Simulation summary

Q: What does PET-OMAD-S (machine-learned potential) give for K2In (P6/mmm)?
A: The frequency of the lowest Γ-point optical mode (negative values denote imaginary frequencies) is 41.52 1/cm.

Q: What does EAM (force field) give for Al5CuCo4 (#166) (+1% biaxial strain in the (0001) plane)?
A: The average volume per atom is 13.3 Å^3/atom.

Task: estimate the rev-vdW-DF2 result for SiP (C2/m).
Answer: heat of formation -0.15 eV atom⁻¹
As measured, SiP (Cmc21) has a formation enthalpy of -15 kcal/mol.

Task: estimate the HSE06 result for Al2MnTa (#123) (remark: doubtful: it relaxed to a cell whose proportions differ from the given one's by over 8%).
Answer: transverse sound velocity vt of the polycrystalline aggregate 3.090 km/s and θD^el 405.7 K

Task: estimate the optB86b-vdW result for W2RuCo2Si4 (P3m1).
Answer: calculated energy gap 0.20 eV

Task: estimate the LDA result for ordered Ba0.5Sr0.5Ta0.5Nb0.5O3 (#216).
Answer: heat of formation -3.32 eV atom⁻¹

Q: What does PBEsol give for MgSc2Fe (P4/mmm) (+2% biaxial strain in the (001) plane) (remark: doubtful)?
A: The ⟨vF⟩ is 3.092 10⁵ m/s and the energy relative to the unstrained structure is 6.860 meV/atom.

Q: What does GAM give for ordered Ga0.25Al0.75P (#25) (-1.5% biaxial strain in the (100) plane) (remark: without LO-TO splitting)?
A: The top zone-centre optical mode is 454 1/cm.

Task: estimate the r²SCAN-L result for BiLiO3 (#161).
Answer: average volume per atom 11.6 Å^3/atom

Q: What does PET-OMat-S (machine-learned potential) give for Pt3Co7Fe2 (#8) (-3% biaxial strain in the (001) plane)?
A: The average volume per atom is 11.7 Å^3/atom.

Q: What does r²SCAN+D3(BJ) give for SiCl2F3I (#64) (at 0.5 GPa)?
A: The calculated minimum direct band gap is 2.772 eV.

Task: estimate the TPSSh result for NaSrSb (P63/mmc) (+1% uniaxial strain along [1-100], other dimensions held).
Answer: calculated minimum direct band gap 0.292 eV, energy relative to the unstrained structure 0.301 meV/atom and applied uniaxial stress (σ > 0 for tension) 0.415 GPa

Q: What does rMS-RPBEl give for Ru3WTi2Ta2 (#99)?
A: The density of states within about 0.2 eV of the Fermi energy is 0.437 states/eV per atom.

Q: What does HSE06 give for BaF2 (#129) (-1.5% uniaxial strain along [110])?
A: The calculated minimum direct band gap is 8.475 eV, the energy relative to the unstrained structure is 0.460 meV/atom and the applied uniaxial stress (σ > 0 for tension) is -0.549 GPa.
When unstrained BaF2 (Fm-3m) is measured, the smallest direct gap is 11.0 eV (far-UV reflectance).

Q: What does HSE06 give for Sn3P2Se6 (#147) (on the lattice of Sn3As2Se6)?
A: The calculated energy gap is 0.43 eV.

Q: What does r²SCAN give for TaTiO4 (#119)?
A: The heat of formation is -3.13 eV atom⁻¹.

Task: estimate the SOGGA result for PtMo2VSe8 (#10) (remark: doubtful: it includes the strain energy of another functional's geometry).
Answer: heat of formation -0.42 eV atom⁻¹

Task: estimate the rVV10 result for TaSe2 (R-3m).
Answer: B0 42 GPa
Experimentally, TaSe2 (phase not stated) has a bulk modulus of 44 GPa.

Task: estimate the r²SCAN result for TiMoN2 (Pmm2).
Answer: theoretical density 7.266 g/cm^3, avg. NN distance rNN 2.146 Å, cell parameter a 2.771 Å, lattice parameter b 2.866 Å, cell parameter along the c axis 4.945 Å and average distance from the Ti site to its 6 nearest neighbors 2.149 Å

Task: estimate the PBEsol result for BiCu3Se4 (#12).
Answer: average Cu-site bond length (first coordination sphere) 2.518 Å

Q: What does PBEsol give for Bi2S3 (#159) (+1.6% biaxial strain in the (0001) plane, other dimensions held)?
A: The calculated minimum direct band gap is 0.668 eV.
As measured, Bi2S3 (Pnma) has a smallest direct gap of 1.7 eV (electrodeposited film).

Q: What does BEEF-vdW give for Ga4Sb3N (#221)?
A: The heat of formation is 0.52 eV atom⁻¹.

Task: estimate the HSE06+BSE result for Ca2TeSO8 (#115).
Answer: EB of the lowest-lying direct exciton 3.429 eV and first bright exciton energy EX 2.915 eV

Task: estimate the HSE06 result for Pb3Zn2Se2Te3 (Imm2).
Answer: calculated minimum direct band gap 1.231 eV